First-principles data

When rhombohedral Al5Mo (space group R-3c) is calculated with EAM (force field), the average volume per atom is 17.0 Å3/atom. In experiments on it, the volume is 15.47 Å³/atom (diffraction).

We ran DFT (PBEsol) on Nb5VMo2 (space group C2) (-4.5% uniaxial strain along [100]) (remark: without LO-TO splitting) and found that its highest optical phonon frequency at Γ is 261 cm-1.

We ran DFT (PBEsol) on tetragonal Bi4KRb3Sr4 (space group I4mm) (under biaxial strain of +3.6% in the (001) plane, other dimensions fixed) and found that its lowest ω_opt(Γ) (< 0 if imaginary) is 13.01 cm-1.

We ran MACE-MPA-0 (machine-learned potential) on L12 MnNi3 (space group Pm-3m) (under biaxial strain of +1.6% in the (001) plane, other dimensions fixed) (remark: without LO-TO splitting) and found that its highest optical phonon frequency at Γ is 253 cm-1.

We ran DFT (PBEsol) on cubic InMgPdRu (space group F-43m) (ε_biax = -2.4% in the (111) plane) and found that its average volume per atom is 15.3 Å3/atom.

When tetragonal CdLiRbS2 (space group I-4m2) is calculated with DFT (PBEsol), the average volume per atom is 23.6 Å3/atom.

We ran WC on Sn3Pb3Si2 (space group P3m1) (+1% biaxial strain in the (0001) plane, other dimensions held) and found that its mean density of states in a window of roughly ±0.2 eV centred on E_F is 0.224 states/eV per atom.

When orthorhombic Li3Se2Te2V (space group Cmm2) is calculated with DFT (PBEsol), the K_0 is 9 GPa.